When tetragonal SrMg2Y (#123) is calculated with PBEsol, the average DOS within approximately ±0.4 eV of the Fermi level is 0.964 states/eV per atom.
We ran BEEF-vdW on a neutral Hf_Ga center (next to 4 Ga, 2 Hf and 6 Ti) in orthorhombic HfTi5Ga6 (#71) (36-atom supercell, elemental reference states) (remark: doubtful: it includes the strain energy of another functional's geometry) and found that its E_form is 1.66 eV.
We ran PBEsol on orthorhombic Fe2Ir (#63) (remark: not the ground state; doubtful) and found that its ΔE_f is -0.06 eV per atom.
We ran HSE06 on the (010) surface of B3PAsSb (Cm) (8.5 Å film) and found that its electron affinity is 4.48 eV.
We ran PBEsol+D3(BJ) on triclinic Mg13Ag2 (#2) and found that its average DOS within approximately ±0.4 eV of the Fermi level is 0.362 states/eV per atom.
When tetragonal CoNiPt2 (#123) is calculated with LDA, the average DOS within approximately ±0.4 eV of the Fermi level is 1.406 states/eV per atom, the electron spin polarization in an energy window around E_F is -48.61 %, the largest local magnetic moment (spin contribution) is 1.814 μ_B, the MCA energy (positive for easy-axis anisotropy) is 0.954 meV atom⁻¹, the magnetocrystalline anisotropy energy per unit volume (positive values favor an easy axis) is 11.85 MJ/m³ and the local orbital moment on the most magnetic species is 0.115 μ_B.
When the orthorhombic cesium trifluorostannate (010) surface (#62) (6.8 Å thick) is calculated with LDA, the electron affinity is 2.16 eV.
We ran HSE06 on a neutral P_i center in B8 aluminum monophosphide (supercell size: 48 atoms, chemical potential limit: P-rich) (remark: doubtful: it includes the strain energy of another functional's geometry) and found that its E_form is 2.37 eV.
We ran r²SCAN+SOC on a neutral Ga_Tl center in trigonal LiTl2GaF6 (#164) (30-atom supercell, elemental reference states) and found that its E_form is 0.84 eV.
We ran HSE06 on the (100) surface of CaPb4S5 (Immm) (8.3 Å film) (remark: doubtful: it includes the strain energy of another functional's geometry) and found that its γ_surf is 0.36 J/m².
We ran PBEsol on a neutral Sn_Ag center in cubic LaAg4Sn (#216) (24-atom supercell, elemental reference states) and found that its E_form is 0.29 eV.
We ran r2SCAN on Na substituting for Si in Zn2SiO4 (I-42d) (1 in 6) and found that its lattice parameter along the a axis is 7.008 Å, its unit-cell edge length c is 6.673 Å, its avg. dopant–NN distance (4 neighbors) is 2.140 Å and its change in cell volume per atom is 3.475 %.
We ran r²SCAN+D3(BJ) on tetragonal Rh4Zn3Sb (#139) and found that its mean atomic volume is 13.9 Å^3/atom.
When monoclinic Y6MgZn3Ga2 (#8) is calculated with r2SCAN, the computed band gap is 0.00 eV.
In the lab, undoped V2O5 (layered bulk V2O5, Pmmn) shows an optical gap of 2.35 eV (optical measurement from earlier literature). When a H_O center (1-fold site) in alpha-divanadium pentoxide (1-in-20 replacement) is calculated with HSE06 (remark: doubtful: the run may have ended in a false, metastable or unconverged electronic or spin state), the computed widest gap in the density of states around E_F is 2.429 eV, the computed HOMO-LUMO gap is 0.000 eV, the total magnetization of the cell is 0.500 μ_B and the largest local magnetic moment (spin contribution) is 0.326 μ_B.
When a Pb_Ga center in tetragonal In3GaN4 (#115) (1-in-8 replacement) is calculated with r2SCAN (remark: doubtful), the computed widest gap in the density of states around E_F is 0.210 eV.
When Sc3RhCu2 (P-3m1) is calculated with optB88-vdW (remark: doubtful: it includes the strain energy of another functional's geometry), the ΔE_f is -0.58 eV per atom.
We ran PBEsol on orthorhombic VWMo2Si8 (#35) and found that its bulk modulus K is 214 GPa.
Measurements on undoped NbS3 (P-1) find a band gap of 1.0 eV (photoconduction edge). When a Ge_S center (site 4 of 6) in niobium trisulphide-I (#2) (1-in-24 replacement) is calculated with DSH, the computed widest gap in the density of states around E_F is 1.051 eV and the computed HOMO-LUMO gap is 1.051 eV.
When orthorhombic TaNb3Pd8 (#71) is calculated with PET-OMAD-S (machine-learned potential) (remark: doubtful: the cell and its end members may not have kept one structure), the mixing energy relative to TaPd2 and NbPd2 in the I4/mmm structure is -0.724 meV atom⁻¹.
We ran rev-vdW-DF2 on Au substituting for Cu in Ba2Sr2Cu (P4/mmm) (25% Au) and found that its average DOS within approximately ±0.4 eV of the Fermi level is 1.107 states/eV per atom.
We ran PBEsol on monoclinic Y4NiPd3Si2 (#8) and found that its ΔE_f is -0.86 eV per atom.
We ran r2SCAN on a Ni_Au center in monoclinic CaMg2Au2 (#10) (1-in-12 replacement) and found that its substitutional energy is 1.42 eV.
We ran MGGAC on trigonal Pd3Ni3GeSi2 (#157) and found that its average DOS within approximately ±0.4 eV of the Fermi level is 0.263 states/eV per atom.